Calculated properties

GGA-PBEsol gives a neutral As-on-In antisite defect in a sheet of LuInAsCl (supercell of 36 atoms) a calculated widest band gap in the vicinity of the Fermi level of 0.467 eV and a calculated energy of the lowest unoccupied state relative to the highest occupied state of 0.467 eV.
GGA-PBEsol gives Ag2Nb4O11 (space group R3c) a calculated widest band gap in the vicinity of the Fermi level of 2.272 eV and a calculated energy of the lowest unoccupied state relative to the highest occupied state of 2.272 eV. In experiments on it, the band gap is 3.1 eV.
GGA-PBE predicts that silica (SiO2) (space group P3_121) has a calculated widest band gap in the vicinity of the Fermi level of 6.100 eV and a calculated energy of the lowest unoccupied state relative to the highest occupied state of 6.100 eV. In the lab, SiO2 (P3121) shows a band gap of 8.9 eV (α-quartz).
HSE06 predicts that Si3Ge2Sn (space group P3m1) (biaxially strained by +1% in the ordered crystal's own (0001) plane) has a calculated widest band gap in the vicinity of the Fermi level of 0.750 eV and a calculated energy of the lowest unoccupied state relative to the highest occupied state of 0.750 eV.
GGA-PBE gives Bi substituting for Si in Si2N2O (space group Cmc21) (1 in 12) a calculated widest band gap in the vicinity of the Fermi level of 3.004 eV and a calculated energy of the lowest unoccupied state relative to the highest occupied state of 0.289 eV.
RPBE+D3 gives GaAl2As3 (space group I-4m2) a calculated widest band gap in the vicinity of the Fermi level of 1.235 eV and a calculated energy of the lowest unoccupied state relative to the highest occupied state of 1.235 eV.
HSE06@PBE gives a neutral O monovacancy (site 5 of 8) in Ga3AlGeO8 (space group Cm) (supercell of 26 atoms) a calculated widest band gap in the vicinity of the Fermi level of 2.616 eV and a calculated energy of the lowest unoccupied state relative to the highest occupied state of 2.616 eV.
revPBE gives indium(I) tetrafluoroborate (InBF4) (space group Pnma) a calculated widest band gap in the vicinity of the Fermi level of 4.512 eV and a calculated energy of the lowest unoccupied state relative to the highest occupied state of 4.512 eV.
WC predicts that ordered CdS0.6Se0.4 (space group I-4m2) has a calculated widest band gap in the vicinity of the Fermi level of 0.600 eV and a calculated energy of the lowest unoccupied state relative to the highest occupied state of 0.600 eV.
PBE+D3(BJ) predicts that ordered In0.5Al1.5O3 (space group R3) has a calculated widest band gap in the vicinity of the Fermi level of 3.656 eV and a calculated energy of the lowest unoccupied state relative to the highest occupied state of 3.656 eV.
HSE06 gives V substituting for Sn in cubic BaSnO3 (space group Pm-3m) (25% V) a calculated widest band gap in the vicinity of the Fermi level of 1.489 eV, a calculated energy of the lowest unoccupied state relative to the highest occupied state of 1.352 eV, a total magnetic moment per cell of 1 μ_B and a maximum spin magnetic moment on a single atom of 1.018 μ_B. Experimentally, undoped BaSnO3 (perovskite, Pm-3m) has a band gap of 3.1 eV.
LDA predicts that Mg substituting for Al (site 5 of 6) in Al6PAs5 (space group Pm) (1 in 12) has a calculated widest band gap in the vicinity of the Fermi level of 1.359 eV and a calculated energy of the lowest unoccupied state relative to the highest occupied state of 0.000 eV.